Simulation summary

compound	space group	system	functional	result	measured
baddeleyite-type NbNO	P21/c, #14	-	HSE06@PBE	theoretical energy gap 3.05 eV	NbNO (P21/c): optical gap 2.1 eV (at an unstated temperature, on a film)
ordered W0.5Mo0.5S1.75Te0.25	P3m1, #156	neutral Mo-on-W antisite defect (next to 6 S), 36-atom host supercell, chemical potentials taken from the elemental phases	r2SCAN+D3(BJ)-ATM	ΔEf -0.23 eV	-